Computed values

tantalum (Im-3m, #229) by MACE-MPA-0 (machine-learned potential) => bulk modulus 203 GPa [measured: bulk modulus 194 GPa (bcc, ultrasonic measurement)]
NbZrC₂ (P4/mmm, #123) by PET-MAD-S 1.6 (machine-learned potential) => bulk modulus 248 GPa
Al₃Ga₄N₄As₃ (Cm, #8) by MACE-MPA-0 (machine-learned potential) (remark: doubtful: it relaxed to a cell whose proportions differ from the given one's by over 8%) => bulk modulus 93 GPa
NiPtW₂ (Pmmm, #47) by PET-OMat-S (machine-learned potential) => bulk modulus 257 GPa
ZnSe (F-43m), on the lattice of ZnS by r2SCAN meta-GGA => bulk modulus 121 GPa [measured: unstrained ZnSe (zincblende, F-43m): bulk modulus 62.4 GPa]
GaAlO3 (Pm-3m), on the lattice of InAlO3 by MACE-MPA-0 (machine-learned potential) => bulk modulus 144 GPa
Ni₃CoGe₂Si₂ (Pm, #6) by PET-OMat-S (machine-learned potential) => bulk modulus 157 GPa
HgAg3 (Pm-3m) by DFT (PBE) => bulk modulus 81 GPa
Co₆NbMo (P4/mmm, #123) by PET-OMat-S (machine-learned potential) => bulk modulus 215 GPa
NbTi₂VSi₈ (Amm2, #38) by PET-OMAD-S (machine-learned potential) => bulk modulus 144 GPa
lanthanum hexaboride (Pm-3m, #221) by PET-MAD-S 1.6 (machine-learned potential) => bulk modulus 126 GPa [measured: bulk modulus 173 GPa (CaB6 type)]
gallium phosphide (R-3m, #166) by GFN1-xTB (tight binding) => bulk modulus 60 GPa [measured: GaP (cubic, F-43m): bulk modulus 89 GPa]